{"compound": "Cs2HfF6", "space_group": "P-3m1", "experiment": "a = 6.39, c = 5 Å (hexagonal, powder, X-ray diffraction card)", "method": "r2SCAN-L", "lattice constant a [Å]": 6.377, "lattice constant c [Å]": 5.012}
{"compound": "perovskite GdMnO3", "experiment": "a = 5.866, b = 7.431, c = 5.318 Å (diffraction, on the paper's own axes)", "method": "revPBE+D3", "lattice constant a [Å]": 5.650, "lattice constant b [Å]": 7.611, "lattice constant c [Å]": 5.319}